Simulation summary

| crystal | symmetry | case | functional | remark | result | experimental value |
|---|---|---|---|---|---|---|
| CdSnAs2 | R-3m | - | SevenNet-l3i5 (machine-learned potential) | - | Hill shear modulus 19.98 GPa; Young's modulus (Voigt–Reuss–Hill average) 54.16 GPa; structural energy difference relative to the I-42d form 145.9 meV per atom; VRH Poisson's ratio 0.355; longitudinal sound speed in the polycrystalline material 3.641 km s⁻¹; isotropic aggregate V_S 1.725 km s⁻¹ | CdSnAs2 (I-42d): Young's modulus = 75.3 GPa, transverse speed of sound = 2.06 km/s |
| AlIn3N4 | Pm-3m | lattice fixed to that of ScIn3N4 | PBE | - | Hill shear modulus 88.78 GPa; Young's modulus (Voigt–Reuss–Hill average) 218.8 GPa; elastic tensor component C11 202.8 GPa; elastic tensor component C12 103.0 GPa; elastic tensor component C44 130.4 GPa; VRH Poisson's ratio 0.232 | - |
| WNbVSi6 | P2 | - | SevenNet-l3i5 (machine-learned potential) | - | Hill shear modulus 62.54 GPa; Young's modulus (Voigt–Reuss–Hill average) 168.5 GPa | - |
| SnGe | P63mc | - | PBE | - | Hill shear modulus 29.10 GPa; Young's modulus (Voigt–Reuss–Hill average) 71.83 GPa; elastic tensor component C11 87.71 GPa; elastic tensor component C12 27.86 GPa; elastic tensor component C13 18.06 GPa; elastic tensor component C33 101.7 GPa | - |
| Zr3Si3N8 | P-6 | - | PBEsol | - | Hill shear modulus 30.04 GPa; Young's modulus (Voigt–Reuss–Hill average) 83.43 GPa; elastic tensor component C11 159.6 GPa; elastic tensor component C12 121.1 GPa; elastic tensor component C13 69.29 GPa | - |
| LiBr | Fm-3m | lattice fixed to that of LiCl | PET-MAD-S 1.6 (machine-learned potential) | - | Hill shear modulus 35.50 GPa; Young's modulus (Voigt–Reuss–Hill average) 89.69 GPa; elastic tensor component C11 121.5 GPa; elastic tensor component C12 33.92 GPa; elastic tensor component C44 30.84 GPa; VRH Poisson's ratio 0.263 | unstrained LiBr (NaCl structure, Fm-3m): Young's modulus = 37.67 GPa (polycrystal, 298 K, Voigt-Reuss-Hill average of single-crystal constants, from single-crystal elastic constants); unstrained LiBr (rock salt, Fm-3m): shear modulus = 14.7 GPa (300 K, Hill average of single-crystal elastic constants, ultrasonic pulse), Poisson's ratio = 0.259 (300 K, Hill average of single-crystal elastic constants, ultrasonic pulse) |
| TaTi4N5 | P-6m2 | - | PET-OMat-S (machine-learned potential) | - | Hill shear modulus 176.2 GPa; Young's modulus (Voigt–Reuss–Hill average) 433.8 GPa; elastic tensor component C11 518.8 GPa; elastic tensor component C12 124.8 GPa; elastic tensor component C13 111.0 GPa; elastic tensor component C33 700.8 GPa | - |
| NaLiBi2O6 | R3 | - | MACE-MPA-0 (machine-learned potential) | - | Hill shear modulus 20.83 GPa; Young's modulus (Voigt–Reuss–Hill average) 54.06 GPa; elastic tensor component C11 146.5 GPa; elastic tensor component C12 67.65 GPa; elastic tensor component C13 12.46 GPa; elastic tensor component C33 36.78 GPa | - |
| LuIn3 | Pm-3m | - | MACE-MPA-0 (machine-learned potential) | - | Hill shear modulus 28.79 GPa; Young's modulus (Voigt–Reuss–Hill average) 73.61 GPa; elastic tensor component C11 84.07 GPa; elastic tensor component C12 40.95 GPa; elastic tensor component C44 34.95 GPa; VRH Poisson's ratio 0.278 | - |
| InAlPSb | Pmm2 | on the lattice of InGaPSb | MACE-MPA-0 (machine-learned potential) | - | Hill shear modulus 25.21 GPa; Young's modulus (Voigt–Reuss–Hill average) 65.77 GPa; VRH Poisson's ratio 0.304; longitudinal sound speed in the polycrystalline material 4.530 km s⁻¹; isotropic aggregate V_S 2.403 km s⁻¹; Debye temperature Θ_D from the average sound velocity 263.3 K | - |
| PtSi | Fm-3m | - | MACE-MPA-0 (machine-learned potential) | - | Hill shear modulus 29.73 GPa; Young's modulus (Voigt–Reuss–Hill average) 82.96 GPa; structural energy difference relative to the Pnma form 365.6 meV per atom | - |
| MgNiSc4O8 | F-43m | - | PET-OMat-S (machine-learned potential) | - | Hill shear modulus 64.20 GPa; Young's modulus (Voigt–Reuss–Hill average) 167.6 GPa; elastic tensor component C11 201.0 GPa; elastic tensor component C12 114.3 GPa; elastic tensor component C44 83.54 GPa; VRH Poisson's ratio 0.305 | - |
| WZ GaAs | - | - | PBE | - | Hill shear modulus 39.93 GPa; Young's modulus (Voigt–Reuss–Hill average) 98.16 GPa; elastic tensor component C11 119.6 GPa; elastic tensor component C12 37.56 GPa; elastic tensor component C13 22.87 GPa | GaAs (F-43m): Young's modulus = 117 GPa; GaAs (phase not stated): shear modulus = 46.6 GPa (isotropic average) |
| Na5LiF6 | P-3m1 | - | SevenNet-0 (machine-learned potential) | - | Hill shear modulus 25.71 GPa; Young's modulus (Voigt–Reuss–Hill average) 65.88 GPa; elastic tensor component C11 80.87 GPa; elastic tensor component C12 37.77 GPa; elastic tensor component C13 31.45 GPa; elastic tensor component C33 88.20 GPa | - |
| ThSn3 | Pm-3m | lattice fixed to that of ThRh3 | r2SCAN | - | Hill shear modulus 164.1 GPa; Young's modulus (Voigt–Reuss–Hill average) 432.0 GPa; elastic tensor component C11 529.3 GPa; elastic tensor component C12 324.5 GPa; elastic tensor component C44 225.0 GPa; VRH Poisson's ratio 0.317 | - |
| Y2PdInGe4 | P4/mmm | - | PET-OMAD-S (machine-learned potential) | - | Hill shear modulus 23.71 GPa; Young's modulus (Voigt–Reuss–Hill average) 65.03 GPa; elastic tensor component C11 107.3 GPa; elastic tensor component C12 80.55 GPa; elastic tensor component C13 60.38 GPa; elastic tensor component C33 141.6 GPa | - |
| LaLuF6 | P2/m | - | PBE | - | Hill shear modulus 30.41 GPa; Young's modulus (Voigt–Reuss–Hill average) 80.17 GPa | - |
| Mg3Zn2CdSe6 | P31m | - | MACE-MPA-0 (machine-learned potential) | - | Hill shear modulus 18.71 GPa; Young's modulus (Voigt–Reuss–Hill average) 49.59 GPa; elastic tensor component C11 74.81 GPa; elastic tensor component C12 38.56 GPa; elastic tensor component C13 29.40 GPa; elastic tensor component C33 81.24 GPa | - |
| tetragonal ZrO2 | - | - | PBEsol | doubtful | Hill shear modulus 74.42 GPa; Young's modulus (Voigt–Reuss–Hill average) 197.4 GPa; elastic tensor component C11 370.9 GPa; elastic tensor component C33 307.3 GPa; VRH Poisson's ratio 0.326; longitudinal sound speed in the polycrystalline material 6.849 km s⁻¹ | Young's modulus = 210 GPa (tetragonal, ceramic, approximate value, Y2O3-stabilised), Poisson's ratio = 0.31 (tetragonal, TZP ceramic); ZrO2 (monoclinic, P21/c): shear modulus = 96.5 GPa; ZrO2 (phase not stated): longitudinal speed of sound = 7020 m/s (ceramic, sample density 5.70 g/cm3) |
| HfSe2 | Pa-3 | - | LDA | - | Hill shear modulus 35.21 GPa; Young's modulus (Voigt–Reuss–Hill average) 95.11 GPa; energy difference ΔE with respect to the octahedral 1T phase 294.0 meV per atom; VRH Poisson's ratio 0.351; longitudinal sound speed in the polycrystalline material 4.307 km s⁻¹; isotropic aggregate V_S 2.065 km s⁻¹ | - |
| Al3PAs2 | Imm2 | lattice fixed to that of Ga3PAs2 | PET-OMat-S (machine-learned potential) | - | Hill shear modulus 41.42 GPa; Young's modulus (Voigt–Reuss–Hill average) 103.7 GPa; VRH Poisson's ratio 0.251; longitudinal sound speed in the polycrystalline material 6.262 km s⁻¹; isotropic aggregate V_S 3.609 km s⁻¹; Debye temperature Θ_D from the average sound velocity 420.9 K | - |
| BaPt3O6 | Cmmm | - | MACE-MPA-0 (machine-learned potential) | - | Hill shear modulus 50.18 GPa; Young's modulus (Voigt–Reuss–Hill average) 135.6 GPa | - |
| diamond cubic Sn | - | - | GFN1-xTB (tight binding) | - | Hill shear modulus 17.07 GPa; Young's modulus (Voigt–Reuss–Hill average) 46.70 GPa; elastic tensor component C11 74.56 GPa; elastic tensor component C12 50.91 GPa; elastic tensor component C44 21.84 GPa; VRH Poisson's ratio 0.368 | C11 = 69 GPa (inelastic neutron scattering), C12 = 29 GPa (diamond), C44 = 36.2 GPa (gray tin, 300 K); Sn (I41/amd): shear modulus = 18 GPa, Poisson's ratio = 0.36; Sn (tetragonal, I41/amd): Young's modulus = 49.9 GPa |
| In2NP | P3m1 | - | MACE-MPA-0 (machine-learned potential) | - | Hill shear modulus 28.81 GPa; Young's modulus (Voigt–Reuss–Hill average) 77.42 GPa; elastic tensor component C11 126.9 GPa; elastic tensor component C12 62.25 GPa; elastic tensor component C13 53.81 GPa; elastic tensor component C33 149.6 GPa | - |
| Cd3ZnSSe3 | R3m | - | PET-OMat-S (machine-learned potential) | - | Hill shear modulus 18.39 GPa; Young's modulus (Voigt–Reuss–Hill average) 49.00 GPa; elastic tensor component C11 78.47 GPa; elastic tensor component C12 36.96 GPa; elastic tensor component C13 31.11 GPa; elastic tensor component C33 83.42 GPa | - |
| Cs3ClBr2 | P-6m2 | - | PET-MAD-S 1.6 (machine-learned potential) | - | Hill shear modulus 5.36 GPa; Young's modulus (Voigt–Reuss–Hill average) 14.07 GPa; elastic tensor component C11 16.13 GPa; elastic tensor component C12 9.87 GPa; elastic tensor component C13 9.19 GPa; elastic tensor component C33 25.15 GPa | - |
| rutile MgF2 | P42/mnm | lattice fixed to that of CoF2 | PET-OMat-S (machine-learned potential) | - | Hill shear modulus 43.27 GPa; Young's modulus (Voigt–Reuss–Hill average) 107.3 GPa; VRH Poisson's ratio 0.240; longitudinal sound speed in the polycrystalline material 6.662 km s⁻¹; isotropic aggregate V_S 3.899 km s⁻¹; Debye temperature Θ_D from the average sound velocity 560.4 K | unstrained MgF2 (P42/mnm): shear modulus = 53.9 GPa, Young's modulus = 139 GPa, Poisson's ratio = 0.269; unstrained MgF2 (rutile, P42/mnm): longitudinal speed of sound = 7.41 km/s (polycrystal, 298 K, ultrasonic pulse), transverse speed of sound = 4.164 km/s (polycrystal, 298 K, ultrasonic pulse), Debye temperature = 602 K (from elastic constants) |
| CoPdF4 | Cmmm | - | SevenNet-0 (machine-learned potential) | - | Hill shear modulus 18.49 GPa; Young's modulus (Voigt–Reuss–Hill average) 52.18 GPa | - |
| Ga5AlN6 | Cm | - | GFN1-xTB (tight binding) | - | Hill shear modulus 52.08 GPa; Young's modulus (Voigt–Reuss–Hill average) 132.6 GPa; VRH Poisson's ratio 0.273; empirical Vickers hardness estimate 7.864 GPa; longitudinal sound speed in the polycrystalline material 5.808 km s⁻¹; isotropic aggregate V_S 3.244 km s⁻¹ | - |
| Pb3MgSe4 | R-3m | - | GFN1-xTB (tight binding) | - | Hill shear modulus 31.16 GPa; Young's modulus (Voigt–Reuss–Hill average) 82.85 GPa; elastic tensor component C11 114.0 GPa; elastic tensor component C12 57.59 GPa; elastic tensor component C13 68.47 GPa; elastic tensor component C33 112.6 GPa | - |
| ScCu2GaO4 | P-3m1 | - | PBEsol | - | Hill shear modulus 50.18 GPa; Young's modulus (Voigt–Reuss–Hill average) 135.8 GPa; elastic tensor component C11 215.7 GPa; elastic tensor component C12 80.69 GPa; elastic tensor component C13 109.0 GPa | - |
| Pb4HgSe5 | I4/mmm | - | PET-OMat-S (machine-learned potential) | - | Hill shear modulus 20.50 GPa; Young's modulus (Voigt–Reuss–Hill average) 53.44 GPa; elastic tensor component C11 68.89 GPa; elastic tensor component C12 39.75 GPa; elastic tensor component C13 25.09 GPa; elastic tensor component C33 90.00 GPa | - |